Calculations on TeSeO6 (No. 148) (+2.4% uniaxial deformation along [0001]) with AM05 (remark: doubtful) yield an ε_∞ (isotropic average) of 6.204 and an isotropically averaged refractive index n(λ → ∞) of 2.491.
Calculations on ordered In1.25Ga0.25Al0.5O3 (No. 1) with hybrid DFT (HSE06) yield a calculated density of 6.478 g/cm³, a mean NN distance of 1.968 Å, a cell length a of 6.083 Å, a b of 6.109 Å, a lattice parameter c of 6.142 Å and an average distance between In and its 6 nearest neighbours of 2.173 Å.
With DFT (r2SCAN), we obtain for Rb4SeTe (R-3m) (remark: doubtful) a directionally averaged hole effective mass (harmonic mean) of 2.687 m_e.
With r2SCAN+D4, we obtain for Sr2CuZnO4 (No. 123) ((001) plane strained biaxially by -1%) a V/N of 15.5 Å3/atom.
Calculations on La2RhPd (No. 123) with DFT (r2SCAN) (remark: doubtful) yield an average Fermi velocity of 5.201 10⁵ m/s.
With DFT (r2SCAN), we obtain for Ta3VCr8 (No. 115) a calculated density of 10.48 g/cm³, a mean NN distance of 2.540 Å, a cell length a of 4.834 Å, a lattice parameter c of 6.848 Å and a ⟨d⟩ from the V site to its 16 NNs of 2.854 Å.
Calculations on TiHfTaGe6 (P2) (at 3 GPa) with DFT-PBEsol yield an average DOS within approximately ±0.2 eV of the Fermi level of 0.294 states/eV per atom.
Calculations on ordered Mg0.5Cd0.5Se0.5Te0.5 (No. 160) with PET-OMat-S (machine-learned potential) yield a minimum optical phonon frequency ω_min at the Γ point (imaginary modes negative) of 39.64 cm⁻¹.
Calculations on B2NP (No. 115) ((001) plane strained biaxially by +1%) with GFN1-xTB (tight binding) yield a ΔE vs. the undeformed cell of 2.597 meV/atom and an average of the two in-plane principal stresses (tension taken as positive) of 4.614 GPa.
With DFT-PBEsol, we obtain for TiMoN (No. 31) a V/N of 11.8 Å3/atom.
With DFT (LDA), we obtain for Ta5Au (C2/m) an average DOS within approximately ±0.2 eV of the Fermi level of 0.830 states/eV per atom.
With MACE-MPA-0 (machine-learned potential), we obtain for CaBi2HfO6 (R3) (-3.6% biaxial strain in the (0001) plane, other dimensions held) (remark: without LO-TO splitting) a highest phonon wavenumber at q = 0 (without LO–TO splitting) of 677 cm⁻¹.
With r2SCAN+D3(BJ), we obtain for ordered Ta0.5Nb0.5OBr2I (No. 8) (-0.8% uniaxial deformation along [001]) (remark: without LO-TO splitting) a highest phonon wavenumber at q = 0 (without LO–TO splitting) of 413 cm⁻¹.
With AM05, we obtain for K2TeO3 (P321) a computed smallest direct gap of 3.720 eV.
With BLYP, we obtain for full-Heusler MnCo2Si ((110) plane strained biaxially by +4.5%) a V/N of 12.3 Å3/atom. Experiment gives unstrained MnCo2Si (Fm-3m) a volume of 11.09 Å³/atom (diffraction).
Calculations on Pt6AgSb (No. 225) (in the Pt6CuSb lattice) with PET-OMat-S (machine-learned potential) (remark: without LO-TO splitting) yield a highest phonon wavenumber at q = 0 (without LO–TO splitting) of 208 cm⁻¹.
Calculations on AlB4N5 (No. 160) with r2SCAN-L yield a m_e* of 0.51 m_e.
Calculations on Pb2TiNbO6 (No. 123) ((001) plane strained biaxially by -1%) with HISS yield an average DOS within approximately ±0.2 eV of the Fermi level of 0.193 states/eV per atom, a ΔE vs. the undeformed cell of 3.370 meV/atom and an average of the two in-plane principal stresses (tension taken as positive) of -4.269 GPa.
With DFT-PBEsol, we obtain for wurtzite CdSe (P63mc) (+1% uniaxial strain along [1-100]) a V/N of 28.2 Å3/atom. As measured, unstrained CdSe (P63mc) has a volume of 28.05 Å³/atom (diffraction).
Calculations on CoNiAgIr (No. 25) (in the CoNiAgCu lattice) with hybrid DFT (HSE06) yield a computed E_gap of 0.00 eV.
With PET-OMat-S (machine-learned potential), we obtain for ordered ScAuSn0.75Ge0.25 (No. 215) a Voigt–Reuss–Hill shear modulus of 40.46 GPa, a Young's modulus E in the Hill approximation of 105.5 GPa, a Γ-point frequency of the computational cell's topmost phonon branch of 225.8 cm⁻¹, an enthalpy of mixing ΔH_mix from the F-43m end members ScAuSn and ScAuGe of 7.932 meV/atom, a Poisson's ratio (Hill) of 0.304 and a polycrystalline longitudinal elastic wave velocity v_l of 4.088 km/s.
With BLYP, we obtain for Hf2VPd2 (No. 139) (remark: doubtful: it includes the strain energy of another functional's geometry) an enthalpy of mixing ΔH_mix from the I4/mmm end members V3Pd2 and Hf3Pd2 of -69.89 meV/atom.
Calculations on vulcanite CuTe (Pmmn) (+4.5% biaxial strain in the (001) plane, other dimensions held) with r2SCAN+rVV10 yield a computed E_gap of 0.00 eV.
With RPA@PBEsol, we obtain for TaFe2Ga (No. 225) (remark: doubtful: it includes the strain energy of another functional's geometry) an enthalpy of formation of -0.32 eV per atom.
Calculations on MoPt2-type VNi2 ((010) plane strained biaxially by -1.6%) with DFT (r2SCAN) yield an average DOS within approximately ±0.2 eV of the Fermi level of 0.789 states/eV per atom, an average Fermi velocity of 3.828 10⁵ m/s, a ΔE vs. the undeformed cell of 3.884 meV/atom and an average of the two in-plane principal stresses (tension taken as positive) of -3.650 GPa.
Calculations on TiCu3Al4 (P4/mmm) with SevenNet-l3i5 (machine-learned potential) (remark: doubtful: it relaxed to a cell whose proportions differ from the given one's by over 8%) yield an enthalpy of formation of -0.26 eV per atom.
With hybrid DFT (HSE06), we obtain for Ta2CrRu (No. 123) an average DOS within approximately ±0.2 eV of the Fermi level of 0.197 states/eV per atom, an average Fermi velocity of 5.715 10⁵ m/s, a Voigt–Reuss–Hill shear modulus of 128.4 GPa, a Young's modulus E in the Hill approximation of 331.6 GPa, an elastic constant C11 of 515.7 GPa and an elastic constant C12 of 135.5 GPa.
Calculations on beryllium acetylide (BeC2) (No. 136) with hybrid DFT (HSE06) yield a computed E_gap of 2.66 eV.
Calculations on HfTiMoPt (I4/mmm) with AM05 yield an average DOS within approximately ±0.4 eV of the Fermi level of 0.674 states/eV per atom and an enthalpy of mixing ΔH_mix from the P4/mmm end members Hf2MoPt and Ti2MoPt of 25.19 meV/atom.
With LDA+U, we obtain for LiPr2O3H (Immm) a largest on-site spin moment of 1.865 μB.
With DFT-PBEsol, we obtain for Ba2HgS2Br2 (No. 12) a Debye temperature derived from elastic moduli of 96.66 K.
Calculations on berndtite (tin disulfide) (No. 164) ((0001) plane strained biaxially by -3%) with DD-r2SCANH yield a computed E_gap of 2.51 eV. In the lab, unstrained SnS2 (CdI2 type, P-3m1) shows a band gap of 2.22 eV (single crystal, 300 K, indirect, allowed transitions, optical absorption).